1. MnZr2MoB8 [#47]: PET-OMat-S (machine-learned potential) (remark: without LO-TO splitting) highest optical phonon frequency at Γ 808 cm-1
2. Ti2InC [#194], at p = 9 GPa: CHGNet 0.3.0 (machine-learned potential) (remark: without LO-TO splitting) highest optical phonon frequency at Γ 562 cm-1
3. AlInAu2Sb4 [#16]: DFT (PBEsol) enthalpy of formation 0.04 eV/atom
4. AlCu [P-1]: EAM (force field) cell volume per atom 13.4 Å³/atom; vs expt.: AlCu (C2/m): volume = 14.03 Å³/atom (diffraction)
5. HfZrO4 [#166], at p = 1.5 GPa: HSE06@PBE calculated bandgap 5.49 eV
6. CaCu2Si2 [#139]: DFT (PBEsol) length of lattice vector a 4.014 Å, unit-cell edge length c 9.799 Å, mass per unit volume 4.697 g/cc, average nearest-neighbour interatomic distance 2.510 Å; vs expt.: a = 4.04, c = 10 Å
7. Ge3SnTi2O9 [#123]: MACE-MPA-0 (machine-learned potential) (remark: without LO-TO splitting) highest optical phonon frequency at Γ 841 cm-1
8. Mg4Ga2O7 [#194], at p = 16 GPa: DFT (PBE) (remark: doubtful) harmonic mean of the directional hole effective masses 2.436 mₑ
9. PtPdSi2 [#31], +2% strain along [010], no Poisson relaxation: DFT (PBE) density of states N(E) averaged over approximately EF ± 0.2 eV 0.247 states/eV per atom, energy difference ΔE with respect to the unstrained lattice 4.828 meV/atom, stress along the uniaxial loading direction (positive for tension) 4.771 GPa
10. TlBiSe2 [#166], +2.4% equibiaxial strain in (0001): PET-OMAD-S (machine-learned potential) cell volume per atom 29.1 Å³/atom
11. Ta4N5 [#87]: PET-OMat-S (machine-learned potential) cell volume per atom 11.3 Å³/atom
12. HfZrMo4N6 [#149], +1% equibiaxial strain in (0001): r2SCAN meta-GGA relative change in the (0001) interplanar spacing -0.521 %